C54 TiSi2 (Fddd), +1.5% biaxial strain in the (010) plane
functional: SevenNet-l3i5 (machine-learned potential)
volume per atom: 14.4 Å^3/atom
measured: unstrained TiSi2 (Fddd): volume 14.14 Å³/atom (diffraction)